| Formula | Symmetry | Case | measured | Functional | Remark | Result |
|---|---|---|---|---|---|---|
| In1 N4 Sc3 | C2/m, No. 12 | -1.5% uniaxial strain along [001] | - | PBE | - | calculated band gap Eg 0.81 eV |
| Nb1 O1 S1 | Cmmm, No. 65 | - | - | PBEsol | - | volume 15.2 Å^3/atom |
| Ir1 Sb1 Sc1 | P-62m, No. 189 | - | - | PET-MAD-S 1.6 (machine-learned potential) | - | E_form -0.82 eV per atom |
| Ge2 Ir1 Ni2 Pd1 Si2 | Pm, No. 6 | - | - | PET-OMat-S (machine-learned potential) | - | volume 14.3 Å^3/atom |
| Mn4NiP | Pccm | - | - | PBE | - | E_form -0.04 eV per atom |
| A7 Sb | - | - | highest zone-centre phonon 149.8 cm⁻¹ (A7 (Sb-I), 300 K, Raman spectroscopy) | MACE-MPA-0 (machine-learned potential) | without LO-TO splitting | highest-frequency Γ mode without LO–TO splitting 163 1/cm |
| Al1 As1 B1 N1 | P-6m2, No. 187 | - | - | r2SCAN+D3(BJ) | - | mass density 3.129 g/cm³; avg. NN distance rNN 1.868 Å; a-axis lattice constant 3.236 Å; unit-cell parameter c 7.416 Å; avg. NN distance at the As site (3 neighbors) 1.868 Å |
| Mn1 P2 Ti1 | P-3m1, No. 164 | - | - | PBE | - | near-Fermi-level density of states (DOS, window half-width ≈ 0.2 eV) 0.709 states/eV per atom; average Fermi velocity 2.961 10⁵ m/s; electron spin polarization in an energy window around EF -17.08 %; maximum spin magnetic moment on a single atom 2.276 Bohr magnetons |
| SiO2 | I-4m2 | +1.5% biaxial strain in the (100) plane, other dimensions held | - | WC | doubtful | mh* (harmonic average over directions) 2.646 m₀ |
| Fe1 Ni1 | P4/nmm, No. 129 | -1% biaxial strain in the (110) plane | unstrained Fe1 Ni1 (P4/mmm): volume 11.49 Å³/atom (diffraction) | PBE | - | volume 11.3 Å^3/atom |
| In3Ag5O4 | Pm | at 4 GPa | - | PBEsol | - | mass density 8.358 g/cm³; avg. NN distance rNN 2.126 Å; d_avg (Ag site to first-shell neighbours) 2.322 Å |
| PtAuNi2Si2 | P3m1 | - | - | LDA | - | volume 13.5 Å^3/atom |
| Ag1 Li1 O6 Ta2 | R3, No. 146 | - | - | PBE | - | mass density 8.002 g/cm³; avg. NN distance rNN 2.009 Å; a-axis lattice constant 5.421 Å; unit-cell parameter c 14.01 Å; avg. NN distance at the Ag site (6 neighbors) 2.558 Å |
| Co1 Cs1 F5 Pt1 | Imma, No. 74 | - | - | PBE+U | - | a-axis lattice constant 6.802 Å; b-axis lattice constant 7.647 Å; unit-cell parameter c 10.73 Å |
| K1 Na1 Nb2 O6 | R3, No. 146 | - | - | PBE0@PBE | - | calculated Eg (direct) 4.924 eV |
| Ag2 Mg3 S4 | P-43m, No. 215 | - | - | PBE+D3(BJ) | without LO-TO splitting | highest-frequency Γ mode without LO–TO splitting 342 1/cm |
| O9 Pb3 Ti2 Zr1 | Cmmm, No. 65 | - | - | AM05 | - | calculated band gap Eg 2.03 eV |
| Ge1 Sn7 | P-43m, No. 215 | -0.75% biaxial strain in the (110) plane | - | LDA | - | calculated band gap Eg 0.00 eV |
| hexagonal diamond Si | P63/mmc | - | Si (Fd-3m): volume 20.02 Å³/atom (298 K, diffraction) | LDA | - | volume 19.6 Å^3/atom |
| La1 Nb2 O8 Sc1 | C2, No. 5 | - | - | LDA | - | electron band mass 1.35 m₀ |
| Co5Cu3 | Fmm2 | - | - | MEAM (force field) | - | lowest zone-center optical phonon frequency (negative if imaginary) 135.5 1/cm |
| Al2 C1 Si1 Zn1 | P3m1, No. 156 | at 3 GPa | - | LDA | - | near-Fermi-level density of states (DOS, window half-width ≈ 0.2 eV) 0.253 states/eV per atom |
| LiC | Immm | - | - | GLLB-SC | - | calculated Eg (direct) 5.774 eV |
| InAl7 | P4/mmm | - | - | PET-OMAD-S (machine-learned potential) | - | volume 17.4 Å^3/atom |
| S2 Sn1 | Fd-3m, No. 227 | +0.75% biaxial strain in the (001) plane | - | PBE | - | electron band mass 0.46 m₀ |
| BeHgZnTe3 | Cm | - | - | PBEsol | - | E_form -0.28 eV per atom |
| Be1 Cd3 Se1 Te4 Zn1 | C222, No. 21 | - | - | PET-OMat-S (machine-learned potential) | - | Voigt–Reuss–Hill shear modulus 18.81 GPa; Young's modulus E in the Hill approximation 49.04 GPa; Hill-averaged Poisson ratio 0.304; polycrystalline longitudinal sound velocity 3.506 km s⁻¹; isotropic aggregate VS 1.862 km s⁻¹; elastic Debye temperature θD 198.0 K |
| Bi1 Fe1 O6 Pb2 | Fm-3m, No. 225 | at 7.5 GPa | - | PBEsol | not the ground state; doubtful: the k-mesh, or the interpolation on it, may be too coarse | total magnetic moment per atom 0.29 μB/atom |
| Re1 V2 W1 Zr2 | C2/m, No. 12 | - | - | PBEsol | without LO-TO splitting | highest-frequency Γ mode without LO–TO splitting 340 1/cm |
| Co1 Ir1 Pt2 Si4 | Pm, No. 6 | - | - | PBE | - | mass density 10.99 g/cm³; avg. NN distance rNN 2.378 Å; a-axis lattice constant 5.390 Å; b-axis lattice constant 3.505 Å; unit-cell parameter c 6.025 Å; lattice angle β of the conventional cell 90.20 ° |
| Pt1 Sr1 Zn1 | Ima2, No. 46 | +0.8% biaxial strain in the (001) plane | - | PBE | - | longest center-to-vertex distance in the Zn coordination polyhedron 2.813 Å; (001) out-of-plane strain -0.679 % |
| rutile CoF2 | - | - | volume 11.68 Å³/atom (diffraction) | LDA | - | volume 10.8 Å^3/atom |